Formula, Symmetry, measured, Functional, Heat of formation [eV/atom]
C₁₂H₇NO₃, No. 2, -, r2SCAN+rVV10, -0.09
Fr2CoF6, Fm-3m, -, r2SCAN+U, -2.48
Al₂Ba₃As₄, No. 15, -, r2SCAN+rVV10, -1.18
Ag₂NiMg₈, No. 12, -, r2SCAN meta-GGA, -0.08
CsKIn2Cl4, P2/m, -, r2SCAN+rVV10, -1.58
AlY₅, No. 65, -, r2SCAN meta-GGA, -0.08
Ni₃Sb₂Se₂, No. 12, -, r2SCAN meta-GGA, -0.26
C₈H₁₂BiCu₂I₅N₄, No. 2, -, r2SCAN+rVV10, -0.12
NdIBr₂, No. 12, -, r2SCAN+rVV10, -1.93
Cu₃GeTe₄, No. 121, -, r2SCAN+rVV10, -0.12
FrAtCl4, C2/c, -, r2SCAN+rVV10, -1.18
UNa₄Te₅, No. 87, -, r2SCAN+rVV10, -0.93
RhNi₅Ge₂, No. 55, -, r2SCAN meta-GGA, -0.24
WVB₃, No. 63, -, r2SCAN meta-GGA, -0.60
SnGa₃, No. 63, -, r2SCAN meta-GGA, 0.15
Nb₄TiTe₈, No. 194, -, r2SCAN+rVV10, -0.63
SmYBr3, C2/m, -, r2SCAN+rVV10, -1.78
In₂ScLiBr₆, No. 14, -, r2SCAN+rVV10, -1.42
Al₄GaCu₃Sr₂, No. 115, -, r2SCAN meta-GGA, -0.28
In₇CuLa₂, No. 99, -, r2SCAN meta-GGA, -0.44
BiY₃Te, No. 62, -, r2SCAN+rVV10, -1.08
Cu₃Se₂, No. 155, "Cu3Se2 (P-421m): formation enthalpy = -98.9 kJ/mol (powder, 298.15 K, calorimetry)", r2SCAN meta-GGA, -0.15
Pd₂SbTe₂, No. 12, -, r2SCAN meta-GGA, -0.27
LiAlB14, Imma, -, r2SCAN meta-GGA, -0.19
Al₇Zn₂Y₃, No. 166, -, r2SCAN meta-GGA, -0.47
Al₃Ga₂Zn₃, No. 63, -, r2SCAN meta-GGA, 0.10
KCsCl₂F₂, No. 107, -, r2SCAN meta-GGA, -1.99
Cu₂Ba₂SbAs, No. 187, -, r2SCAN+rVV10, -0.86
W₂GaNaO₈, No. 13, -, r2SCAN meta-GGA, -2.29
MgTiRhPt, F-43m, -, r2SCAN meta-GGA, -0.86
Pb₃Na₂Br₈, No. 12, -, r2SCAN+rVV10, -1.24
AgI₃O₈, No. 82, -, r2SCAN meta-GGA, -0.27